DFT results

[HSE] NbCu₂CsTe₄ in Ama2, #40: calculated band gap = 1.66 eV
[r2SCAN+rVV10] CdCs₂GeSe₄ in I4̄2m, #121: calculated band gap = 2.18 eV
[G0W0 with spin-orbit coupling] Zn₃Se₂Cl₂ in P4̄m2, #115: calculated band gap = 3.76 eV
[r²SCAN] YGdH₂O₂ in P4̄m2, #115: calculated band gap = 3.69 eV
[r²SCAN] Be2MoO4 in Pnma: calculated band gap = 0.88 eV
[HSE] BeCl₂ in I4̄2d, #122: calculated band gap = 7.71 eV
[r2SCAN+rVV10] MgGe3Te4 in R-3m: calculated band gap = 0.31 eV
[HSE] Zn₂SrSb₂ in P4/nmm, #129: calculated band gap = 0.00 eV [measured: Zn2SrSb2 (P-3m1): band gap 0.27 eV (polycrystal, thermal gap from the Seebeck maximum)]